Simulation summary

MACE-MPA-0 (a learned potential that was trained on PBE), at its own relaxed structure and not DFT's predicts that SrB4O7 in Pmn21 has an atomic volume of 9 Å3/atom. When it is measured, the volume is 8.37 Å³/atom (diffraction).

SCAN gives Yb2Ti2O7 in Fd-3m a spin moment at the Yb site of 0.89 μ_B. When Yb2Ti2O7 (Fd-3m) is measured, the ordered moment is 0.95 μB (for Yb, at 0.06 K, by neutron diffraction, on a powder).

optB86b-vdW predicts that dhcp La in P63/mmc has a total magnetic moment per atom of 0.0 Bohr magnetons per atom.

r2SCANh gives dioptase (CuSiO3·H2O) (remark: in its own antiferromagnetic order) a total magnetic moment per atom of 0.0 Bohr magnetons per atom.

revPBE gives alpha-quartz GeO2 an atomic volume of 15 Å3/atom. When it is measured, the volume is 13.54 Å³/atom (298 K, diffraction).

vdW-DF2 gives Ba6Al4(B6O13)(B6O14)(BO3)2 in P-1 a formation energy of -3.0 eV atom⁻¹.

SCAN predicts that GaV4S8 in F-43m has an atomic volume of 17 Å3/atom. Experiment gives it a volume of 17.34 Å³/atom (diffraction).

DFT (PBEsol) gives VCo3 in P63/mmc a cell parameter a of 4.909 angstrom and a c lattice constant of 11.967 angstrom. Experiment gives it a = 5.032, c = 12.27 Å (diffraction).

r2SCAN+D3 predicts that hexagonal La2O3 in P-3m1 has a computed minimum direct band gap of 4.35 eV. In the lab, La2O3 (C-form, Ia-3) shows an optical gap of 5.6 eV (film, onset of strong absorption, UV absorption edge).

MS2 gives KAg2PS4 in I-42m a formation energy of -0.5 eV atom⁻¹.

B3LYP predicts that Heusler Ni2TiGa in Fm-3m has a formation energy of -0.5 eV atom⁻¹. Experimentally, it has a formation enthalpy of -170 kJ/mol (298 K, direct reaction calorimetry).

vdW-DF2 predicts that ScAg2 in I4/mmm has a cell parameter a of 3.677 angstrom and a c lattice constant of 9.165 angstrom. Experiment gives ScAg2 (I4/mmm) a = 3.519, c = 8.992 Å (MoSi2 type).